compound & space group & case & functional & remark & result & expt. \\
\hline
intermetallic NdCuGa3 & I4mm & - & LDA+U & - & density of states within about 0.2 eV of the Fermi level 0.254 states/eV per atom; spin polarisation near the Fermi level -4.66 %; largest spin moment on one atom 3.015 μB & ordered moment 2.33 μB (single crystal, for Nd, 0.3 K, single-crystal neutron diffraction) \\
stannite Cu2ZnSiS4 & I-42m & +0.8% biaxial strain in the (110) plane & hybrid DFT (HSE06) & - & calculated smallest direct gap 2.521 eV; energy relative to the unstrained cell 1.240 meV/atom; mean in-plane stress, positive in tension 1.233 GPa & unstrained Cu2ZnSiS4 (wurtz-stannite, Pmn21): smallest direct gap 3.32 eV (300 K) \\
lanthanum titanium phosphide LaTiP2 & R-3m & - & DFT (r2SCAN) & - & density of states within about 0.2 eV of the Fermi level 0.541 states/eV per atom; mean Fermi velocity 4.220 10⁵ m/s & - \\
cesium titanium selenide CsTiSe2 & C2/c & - & DFT (PBEsol) & doubtful: the gap is so narrow that the bands may be inverted & mean electron effective mass 1.67 electron masses & - \\
Ni5CuGa4 & P4/mmm & - & PET-OMat-S (machine-learned potential) & - & formation energy -0.30 eV per atom & - \\
BeZn2Se2Te & P3m1 & biaxially strained by +0.75% in the (10-10) plane & DFT (PBEsol) & - & hole mass (harmonic mean over directions) 0.294 m_e; energy relative to the unstrained cell 0.854 meV/atom; mean in-plane stress, positive in tension 0.891 GPa & - \\
gallium tantalate (GaTaO4) & Immm & - & r²SCAN+D3(BJ) & doubtful: it includes the strain energy of another functional's geometry & energy relative to the Cmmm order 31.36 meV/atom & - \\
calcium orthogermanate (Ca2GeO4) & Ama2 & - & HLE16 & doubtful & hole mass (harmonic mean over directions) 1.689 m_e & - \\
Zr6O2N & P-31m & - & DFT (PBEsol) & without LO-TO splitting & highest zone-center phonon frequency 488 cm⁻¹ & - \\
cesium rubidium lanthanum oxide CsRbLa2O4 & P-6m2 & uniaxial [1-100] strain of -3% & hybrid DFT (HSE06) & - & onset of strong absorption (10 per μm) 5.596 eV; reflectance at 589 nm 9.436 %; refractive index at 589 nm 1.887; extinction coefficient at 589 nm 0.000; refractive index at 193 nm 2.273; extinction coefficient at 193 nm 0.339 & - \\
zinc lead telluride Zn2PbTe4 & I-42m & - & hybrid DFT (HSE06) & - & calculated band gap 0.00 eV & - \\
platinum tungsten selenide PtWSe4 & R-3m & - & revTPSS & doubtful: it includes the strain energy of another functional's geometry & formation energy -0.24 eV per atom & - \\
Si2CN4 & Aea2 & uniaxial [010] strain of +0.5% & hybrid DFT (HSE06) & doubtful & hole mass (harmonic mean over directions) 1.921 m_e & - \\
RuPtAl & Cmcm & - & r²SCAN+rVV10 & - & density of states within about 0.2 eV of the Fermi level 0.807 states/eV per atom & - \\
Nb6Pd7 & R-3m & - & PET-OMat-S (machine-learned potential) & - & lowest optical phonon at the zone centre (negative if imaginary) 50.85 cm⁻¹ & - \\
CrGeF4 & C2/c & 3 GPa & r²SCAN+rVV10 & - & volume 13.0 Å³ per atom & - \\
Fe2Co2Ni & R3m & - & SevenNet-l3i5 (machine-learned potential) & - & bulk modulus 153 GPa & - \\
intermetallic TiFePd2 & I4/mmm & - & WC & doubtful & formation energy -0.43 eV per atom & - \\
intermetallic YbPd2 & Fd-3m & - & DFT (r2SCAN) & doubtful: two programs disagree under PBEsol & density of states within about 0.2 eV of the Fermi level 0.552 states/eV per atom & - \\
Cd5Hg3S8 & P3m1 & +1.6% biaxial strain in the (11-20) plane & DFT (r2SCAN) & - & calculated band gap 0.54 eV & - \\
intermetallic RuPt & Pm-3m & fixed RuAl cell & r²SCAN-L & - & density of states within about 0.2 eV of the Fermi level 1.184 states/eV per atom; mean Fermi velocity 4.650 10⁵ m/s & - \\
intermetallic Mo2W5 & R-3m & - & PET-MAD-S 1.6 (machine-learned potential) & - & volume 15.9 Å³ per atom & - \\
Li2GeCl4 & I4/mmm & - & r²SCAN+rVV10 & - & formation energy -1.35 eV per atom & - \\
zinc hafnium oxide ZnHfO3 & R-3 & fixed ZnTiO3 cell & PET-OMat-S (machine-learned potential) & - & shear modulus (Hill average) 53.67 GPa; Young's modulus (Hill average) 149.9 GPa; elastic constant C11 366.8 GPa; elastic constant C12 260.2 GPa; elastic constant C13 186.0 GPa; elastic constant C33 261.4 GPa & - \\
Nb2V2C3N & R-3m & - & hybrid DFT (HSE06) & - & elastic constant C33 583.7 GPa; elastic constant C44 188.8 GPa; Poisson's ratio (Hill average) 0.254; longitudinal speed of sound in a polycrystal 9.073 km/s; transverse speed of sound in a polycrystal 5.208 km/s; elastic Debye temperature 805.4 K & - \\
C14H20CuF12N2O2 & P2/c & at 1.5 GPa & DD-RSH-CAM & - & largest spin moment on one atom 0.870 μB & - \\
Cs3NbO8 & I-42m & on the lattice of Rb3NbO8 & evGW@r²SCAN & - & calculated smallest direct gap 6.899 eV & - \\
intermetallic TiCoPtAl & F-43m & uniaxial [001] strain of -2.4% & r²SCAN+rVV10 & - & calculated band gap 0.00 eV & - \\
U3O8 & P-31m & - & BEEF-vdW & doubtful & density of states within about 0.4 eV of the Fermi level 0.882 states/eV per atom; spin polarisation near the Fermi level 72.48 % & - \\
intermetallic MgCd & R-3m & - & DFT (r2SCAN) & - & density of states within about 0.2 eV of the Fermi level 0.359 states/eV per atom; mean Fermi velocity 12.80 10⁵ m/s; shear modulus (Hill average) 16.33 GPa; Young's modulus (Hill average) 43.91 GPa; energy relative to the Pmma structure 61.68 meV/atom; Poisson's ratio (Hill average) 0.344 & - \\
intermetallic Mn3FeNi4 & I4/mmm & - & SevenNet-0 (machine-learned potential) & doubtful: it relaxed to a cell whose proportions differ from the given one's by over 8%; without LO-TO splitting & highest zone-center phonon frequency 245 cm⁻¹ & - \\
C38H40Cl6N6O2S2 & P-1 & at 2 GPa & DFT (LDA) & - & volume 8.9 Å³ per atom & C38H40Cl6N6O2S2 (P-1) at ambient pressure: volume 11.05 Å³/atom (173 K, diffraction) \\